DFT results

1. indium arsenide (InAs) (Pa-3, #205): GFN1-xTB (tight binding) (remark: without LO-TO splitting) highest Γ-point phonon frequency 235 cm⁻¹; vs experiment: InAs (F-43m): highest zone-centre phonon = 216.3 cm⁻¹ (Raman line scan)
2. In₉Co₂K (P6/mmm, #191), at p = 1 GPa: PBE (remark: without LO-TO splitting) highest Γ-point phonon frequency 248 cm⁻¹
3. AlInMgO₄ (R3m, #160): PBEsol (remark: without LO-TO splitting) highest Γ-point phonon frequency 701 cm⁻¹
4. GaPdLiH₆ (P-31c, #163): PET-MAD-S 1.6 (machine-learned potential) (remark: without LO-TO splitting) highest Γ-point phonon frequency 1541 cm⁻¹
5. AlGaInP₃ (Imm2, #44): MACE-MPA-0 (machine-learned potential) (remark: without LO-TO splitting) highest Γ-point phonon frequency 411 cm⁻¹
6. β-GaSe (P63/mmc): PBE+D3(BJ) (remark: without LO-TO splitting) highest Γ-point phonon frequency 304 cm⁻¹; vs experiment: highest zone-centre phonon = 306.4 cm⁻¹ (hexagonal layered (beta), single crystal, Raman scattering)
7. MoNbN₂ (P-6, #174): PET-OMat-S (machine-learned potential) (remark: without LO-TO splitting) highest Γ-point phonon frequency 655 cm⁻¹
8. MoSeTe (P-6m2, #187), -3% (0001) biaxial strain: LDA (remark: without LO-TO splitting) highest Γ-point phonon frequency 352 cm⁻¹